{"compound": "ReTi₂V₉", "space_group": "No. 65", "system": "+1% biaxial strain in the (010) plane", "method": "r2SCAN", "theoretical electronic band gap [eV]": 0.0}
{"compound": "H₄PbNCl₃", "space_group": "No. 146", "system": "at 8 GPa", "method": "PBEsol", "theoretical electronic band gap [eV]": 2.2}
{"compound": "Li2ZnF4", "space_group": "I4/mmm", "method": "PBEsol", "theoretical electronic band gap [eV]": 4.1}
{"compound": "ZnNi₂V", "space_group": "No. 123", "system": "on the lattice of VRu2Zn", "method": "LDA", "theoretical electronic band gap [eV]": 0.0}
{"compound": "WGe2", "space_group": "P6222", "system": "on the lattice of CrGe2", "method": "LAK", "theoretical electronic band gap [eV]": 0.0}
{"compound": "KNbO3", "space_group": "Amm2", "method": "LDA", "theoretical electronic band gap [eV]": 2.0}
{"compound": "Ga₄N₃As", "space_group": "No. 156", "system": "-1.5% biaxial strain in the (10-10) plane", "method": "HSE06", "theoretical electronic band gap [eV]": 0.0}
{"compound": "Nb5AlC2", "space_group": "P-6m2", "method": "HSE12s", "theoretical electronic band gap [eV]": 0.0}
{"compound": "Ni₃PtO₆", "space_group": "No. 146", "system": "+3% biaxial strain in the (0001) plane, other dimensions held", "method": "MVS", "theoretical electronic band gap [eV]": 0.6}
{"compound": "BaAg2Te2", "space_group": "I4/mmm", "method": "HSE06", "theoretical electronic band gap [eV]": 1.5}
{"compound": "Zr2PdAu3", "space_group": "P4mm", "method": "PBEsol", "theoretical electronic band gap [eV]": 0.0}
{"compound": "Al₂GaN₃", "space_group": "No. 71", "system": "-2.4% uniaxial strain along [010], other dimensions held", "lab value": "Al2GaN3 (alloy, P63mc): band gap = 4.87 eV (film, optical transmittance and reflectance)", "method": "rMGGAC", "remark": "doubtful: the run may have ended in a false, metastable or unconverged electronic or spin state", "theoretical electronic band gap [eV]": 4.2}